Simulation summary

With r2SCAN meta-GGA, we obtain for monoclinic Al14Zn3Ta2Si (space group #12) a volume of 16 Å³/atom.

With optB86b-vdW, we obtain for rhombohedral Ca2N (dicalcium nitride) (space group #166) a volume of 23 Å³/atom. As measured, Ca2N (R-3m) has a volume of 24.02 Å³/atom (298 K, diffraction).